At the isotropic Eliashberg theory in r²SCAN level, Ti₅Ge₃ (space group P6₃/mcm) shows a Tc (isotropic Migdal–Eliashberg) of 0.0 K.
At the r²SCAN+rVV10 level, ZnTeO₄(011) (space group P2₁/c) shows a surface formation energy of 1.2 J/m^2.
At the HSE06, on the structure from r²SCAN+U, of the electrons alone, at long wavelengths level, Bi2FeGaO6 (space group P1) shows a HSE06 refractive index of 2.267 and a birefringence Δn calculated with HSE06 of 0.160.
At the HSE level, Nb₂Cu₃O₈ (space group P-1) shows a calculated Eg of 3.3 eV. Experiment gives Nb2Cu3O8 (P-1) a band gap of 2.5 eV (film, 145 nm, 295 K, UV-vis absorption edge).
At the r²SCAN level, CaMn3Al9 (space group C2/m) shows a ρ of 3.58 g cm⁻³, a signed distance to the hull of all other phases (positive above) of 3 meV per atom, an E_coh of 3.67 eV atom⁻¹ and a Fermi-level density of states of 0.39 per eV per atom.
At the evGW0 from r²SCAN level, ZnMg₅O₆ (space group C2/m) shows a minimum direct band gap (evGW0) of 7.51 eV.
According to r²SCANh, Ca3Al2O6 (space group P21) has an ε_inf of 2.87, a frequency of the lowest-lying optic mode at the zone centre of 63 cm-1 and a highest Γ-point phonon frequency including LO–TO splitting of 930 cm-1.
According to the Bethe-Salpeter equation for an X-ray absorption spectrum (on r²SCAN's bands), La₅O₂NS₄ (space group P2₁/m) (element: S) (remark: at one of S's 4 sites) has a BSE absorption cross-section at the first S K-edge peak of 0.21 Mb.
According to HSE, CdCu₂SiSeS₃ (space group Pmn2₁) has a calculated lowest direct bandgap of 2.08 eV.
According to Boltzmann equation in the hybrid HSE06, aluminate sodalite Al₆Ca₄O₁₂Te has a mean relative phonon linewidth at 300 K (BTE, HSE06) of 2.44 %.
According to r²SCAN, Zr4C2O (space group C2/m) has a coherence length ξ of the defect-free superconductor calculated with the r2SCAN functional of 2268 nm, a clean-limit London penetration depth (r2SCAN) of 72 nm, a twice the first moment of the Eliashberg function α²F(ω) in r2SCAN of 480 meV² and an ω_log of 28.4 meV.
According to r²SCAN, HfSc₅N₄ (space group C2/m) has a mean atomic volume of 14 Å3/atom.
At the r²SCAN+rVV10 level, SnPtMgLi (space group F-43m) shows a mean atomic volume of 17 Å3/atom. In the lab, it shows a volume of 16.36 Å³/atom (diffraction).
At the r²SCAN level, LaKSe₂ (space group R-3m) shows a ρ of 4.30 g cm⁻³, a signed distance to the hull of all other phases (positive above) of -123 meV per atom and an E_coh of 4.57 eV atom⁻¹.
At the Boltzmann equation in r²SCAN level, chalcopyrite AlLiTe₂ shows a Wigner coherence term as a fraction of the total lattice thermal conductivity at 300 K (r2SCAN, Boltzmann transport) of 1.32 %, a lattice thermal conductivity anisotropy ratio κ_max/κ_min at 300 K (BTE, r2SCAN) of 1.35, a r2SCAN BTE phonon thermal conductivity κph in the direction of poorest heat conduction at 300 K of 6.39 W/(m·K), a r2SCAN BTE mode-averaged phonon linewidth normalized by frequency at 300 K of 1.11 % and an orientationally averaged κ_lat at 300 K from r2SCAN of 7.1 W/(m·K).
According to GGA-PBEsol, cubic perovskite BiBaO₃(100) has a work function φ of 4.7 eV.
At the r²SCAN level, OsGaO₄ (space group I4₁md) shows a magnetic moment of 0.0 Bohr magnetons per atom.
At the r²SCAN+rVV10 level, Ba₁₀Ge₇O₃ (space group P-6m2) shows a ρ of 5.30 g cm⁻³, a signed distance to the hull of all other phases (positive above) of 52 meV per atom, an E_coh of 4.28 eV atom⁻¹ and a Fermi-level density of states of 0.36 per eV per atom.
According to r²SCAN+rVV10, Ga4SnSb2Te (space group I-4) has an E_f of -0.2 eV atom⁻¹.
At the Boltzmann equation in r²SCAN level, W₃La₂O₁₂ (space group C2/c) shows a Wigner coherence term as a fraction of the total lattice thermal conductivity at 300 K (r2SCAN, Boltzmann transport) of 21.31 % and a r2SCAN BTE mode-averaged phonon linewidth normalized by frequency at 300 K of 2.90 %.
According to optB86b-vdW, W₂Si (space group I4/mcm) has a frequency of the lowest-lying optic mode at the zone centre of 109 cm-1 and a highest Γ-point phonon frequency without LO–TO splitting of 489 cm-1.
According to r²SCAN, Pb₂Pd₂K (space group C2/m) has a mean atomic volume of 27 Å3/atom.
According to Boltzmann equation in r²SCAN, Ga₄Y₄O₁₁ (space group P1) has a Wigner coherence term as a fraction of the total lattice thermal conductivity at 300 K (r2SCAN, Boltzmann transport) of 24.17 %, a lattice thermal conductivity anisotropy ratio κ_max/κ_min at 300 K (BTE, r2SCAN) of 1.23, a r2SCAN BTE phonon thermal conductivity κph in the direction of poorest heat conduction at 300 K of 2.78 W/(m·K), a r2SCAN BTE mode-averaged phonon linewidth normalized by frequency at 300 K of 3.32 %, an orientation-averaged phonon thermal conductivity at 300 K from r²SCAN Boltzmann transport calculations of 3.05 W/(m·K) and an average lattice thermal conductivity at 300 K for a grain size of 20 nm (r2SCAN) of 1.88 W/(m·K).
At the isotropic Eliashberg theory in r²SCAN level, InPt₇Ge₂ (space group I4/mmm) shows a r2SCAN superconducting transition temperature from isotropic Eliashberg theory of 0.0 K.